DFT results

## C2TaZr (#123), (110)-oriented surface, slab thickness = 9.1 Å
DFT (PBE) results
vacuum work function: 3.7 eV

## CSi3 (#44), (110)-oriented surface, slab thickness = 9.7 Å
DFT-LDA results
vacuum work function: 4.6 eV

## AuCuSn2 (P-3m1), (11-20) surface, 4.2 Å film
DFT (PBEsol) results
vacuum work function: 4.5 eV

## rock-salt TiN (Fm-3m), (001) surface, 14.6 Å film
DFT (PBE) results
vacuum work function: 2.7 eV
measured: TiN (Fm-3m): work function = 3.74 eV

## MoRu (#187), (11-20)-oriented surface, slab thickness = 5.5 Å
BLYP results
vacuum work function: 3.6 eV

## NiSi2 (Fm-3m), (110) surface, 7.6 Å film
DFT (PBE) results
vacuum work function: 4.5 eV
measured: NiSi2 (Fm-3m): work function = 5.03 eV

## NbSe2 (#194), isolated sheet, 1 ML
DFT (PBE) results
vacuum work function: 5.5 eV
measured: NbSe2 (P63/mmc): work function = 5.9 eV

## C40 NbSi2, (0001)-oriented surface, slab thickness = 8.8 Å
DFT-LDA results
vacuum work function: 4.2 eV
measured: NbSi2 (P6222): work function = 4.18 eV (298 K)

## monoclinic CoGe, (100)-oriented surface, slab thickness = 11.3 Å
r2SCAN meta-GGA results
vacuum work function: 4.5 eV

## DyCoSi (Pnma), (100) surface, 3.5 Å film
DFT (PBE) results
vacuum work function: 3.2 eV

## NbW, (100)-oriented film, thickness ≈ 10 Å
DFT-LDA results
vacuum work function: 4.2 eV

## L12 Ni3Pd (#221), (111)-oriented surface, slab thickness = 6.3 Å
DFT (PBE) results
vacuum work function: 5.0 eV

## 2H-TaS2 (P63/mmc), sheet, 5 layers
PBE+D3(BJ) results
vacuum work function: 5.9 eV
measured: TaS2 (P63/mmc): work function = 5.6 eV

## NiPt (#187), (11-20)-oriented surface, slab thickness = 5.4 Å
AM05 results
vacuum work function: 4.8 eV

## TiTaNbC3 (I4mm), (110) surface, 6.7 Å film
DFT (PBE) results
vacuum work function: 3.5 eV

## GeSiTi (#13), (001)-oriented surface, slab thickness = 6.0 Å
r2SCAN meta-GGA results
vacuum work function: 4.7 eV

## GeSiW, (100)-oriented film, thickness ≈ 8 Å
DFT-LDA results
vacuum work function: 5.1 eV

## As2W (#12), (100)-oriented surface, slab thickness = 8.0 Å
DFT (PBEsol) results
vacuum work function: 4.7 eV

## PtSiV (#194), (10-10)-oriented surface, slab thickness = 7.3 Å
DFT (PBEsol) results
vacuum work function: 5.0 eV

## Al2CoNi (#4), (001)-oriented surface, slab thickness = 4.6 Å
DFT (PBE) results
vacuum work function: 4.6 eV

## θ-NTa, (11-20)-oriented surface, slab thickness = 13.2 Å
r2SCAN meta-GGA results
vacuum work function: 4.6 eV
measured: NTa (phase not stated): work function = 4.3 eV (film, approximate, gate metal)

## SiTa2 (#140), (101)-oriented surface, slab thickness = 5.9 Å
DFT (PBE) results
vacuum work function: 3.9 eV

## ordered Sc2S1.5Se1.5, neutral sulfur vacancy (V_S) (3-fold site) in a sheet, calculated in a cell of 20 atoms
HSE06 hybrid DFT results
remark: doubtful
vacuum work function: 4.5 eV

## θ-Al2Cu (#140), (101)-oriented surface, slab thickness = 9.4 Å
DFT (PBEsol) results
vacuum work function: 4.6 eV